r2SCAN run on Y5Co2Al in I4/mcm finished: atomic volume = 24.6 Å^3/atom
r2SCAN run on VNi6Al in P4/mmm finished: atomic volume = 10.9 Å^3/atom
r2SCAN+rVV10 run on Fr2AuCl5 in I4mm finished: atomic volume = 33.8 Å^3/atom
r2SCAN run on Ra2NpO2(PO4)2 in C2/m finished: atomic volume = 16.5 Å^3/atom
r2SCAN run on CaNiIn6 in P4/mmm finished: atomic volume = 24.3 Å^3/atom
r2SCAN+rVV10 run on Y3AuSe2 in Immm finished: atomic volume = 24.5 Å^3/atom
r2SCAN+rVV10 run on K5AgO2S in P4/mmm finished: atomic volume = 27.0 Å^3/atom
r2SCAN+rVV10 run on (C6H10O4N2)Cl2 in P-1 finished: atomic volume = 9.3 Å^3/atom; vs expt.: volume = 9.84 Å³/atom (296 K, diffraction)